MgAlGaSnAs4 [I-4, No. 82] / r2SCAN meta-GGA / atomic volume 25.1 A^3/atom
BaAl2Se2Te2 [Cccm, No. 66] / DFT-LDA / atomic volume 30.2 A^3/atom
Sc2In2GaN5 [C2/m, No. 12] / DFT (PBEsol) / atomic volume 11.4 A^3/atom
CsScS2 [P63/mmc, No. 194] / PET-OMAD-S (machine-learned potential) / atomic volume 24.7 A^3/atom
Ge3SnSi4 [Cm, No. 8] / GFN1-xTB (tight binding) / atomic volume 23.7 A^3/atom
Cs2P3 [Fmmm, No. 69] / r2SCAN meta-GGA / atomic volume 36.3 A^3/atom; vs experiment: volume 35.29 Å³/atom (diffraction)
alpha-ZrNI [Pmmn, No. 59] / r2SCAN+D3(BJ) / atomic volume 24.3 A^3/atom
In5P2Sb3 [Immm, No. 71] / DFT (PBEsol) / atomic volume 24.5 A^3/atom